Simulation summary

## In3AlN3As (P3m1)
r²SCAN results
formation energy per atom: -0.2 eV atom⁻¹

## Cs3K3Br2ClI3 (Cm)
r²SCAN results
maximum zone-centre phonon frequency ω_max of the modelled cell: 115.9 1/cm
excess enthalpy over a mechanical mixture of R3m CsKBrI and R3m CsKClI: 1.028 meV/atom

## ordered Sn0.5Ge0.5 (Pmma)
HSE06 results
D(E) averaged from about 0.2 eV below to about 0.2 eV above EF: 0.038 states/eV per atom

## VCrSe4 (P2/m)
r2SCAN+rVV10 results
maximum zone-centre phonon frequency ω_max of the modelled cell: 279.6 1/cm
maximum site-projected spin moment: 2.792 μ_B

## AlB2P2As (I-4m2), -1.5% biaxial strain in the (100) plane
r2SCAN+D4 results
E_strain: 6.986 meV/atom
average in-plane stress (σxx + σyy)/2 (tensile > 0): -5.012 GPa

## TiNi2Ge (P6_3/mmc)
PBEsol results
D(E) averaged from about 0.2 eV below to about 0.2 eV above EF: 0.697 states/eV per atom
shear modulus (VRH average): 87.57 GPa
E_VRH: 227.5 GPa
elastic stiffness constant C11: 330.1 GPa
elastic stiffness constant C12: 152.1 GPa
elastic stiffness constant C13: 105.2 GPa

## TiPd3Zn2 (P4/mmm)
GAM results
formation energy per atom: -0.5 eV atom⁻¹

## B20 PtAl (P2_13)
MS-PBEl results
formation energy per atom: -1.1 eV atom⁻¹
measured: formation enthalpy -199.9 kJ/mol (quoted from the de Boer and Pretorius compilations)

## BiGaF6 (R-3), in the BiInF6 lattice
HSE06 results
remark: doubtful: a control may not isolate what it is meant to, or may not be quite as described
calculated electronic band gap: 5.8 eV

## BaRhIrGa2 (I-4m2)
r²SCAN results
formation energy per atom: -0.6 eV atom⁻¹

## TiNiCo4 (F-43m)
EAM (force field) results
remark: without LO-TO splitting
top zone-centre optical mode: 451 1/cm

## MoCl6 (P-31m), under an applied pressure of 1.5 GPa
LDA results
lowest zone-centre optic mode frequency (negative when imaginary): 94.00 1/cm

## Sr2TiRuO6 (I4/m)
TM results
remark: doubtful: it includes the strain energy of another functional's geometry
formation energy per atom: -2.6 eV atom⁻¹

## Zn3CdC4N8 (R-3m)
PBEsol results
average ε∞: 4.860
zero-frequency electronic refractive index (directional average): 2.205

## cadmium sulphide (R3m), +2.25% isotropic strain within the (0001) plane
HSE06 results
lowest zone-centre optic mode frequency (negative when imaginary): 32.62 1/cm

## Li5CuO4 (C2/m), -1.5% equibiaxial strain in (100), other strain components zero
LDA+U results
calculated electronic band gap: 1.1 eV